Benchmark for C6H12F6N2OSi (P21)

Volume: calculated: r²SCAN+rVV10 8.7 Å³/atom | expt.: 9.28 Å³/atom (100 K, diffraction)